C10H10O6 (P-1): theory against experiment

Volume
- calculated, r²SCAN+rVV10: 8.6 Å³/atom
- experiment: 9.31 Å³/atom (296 K, diffraction)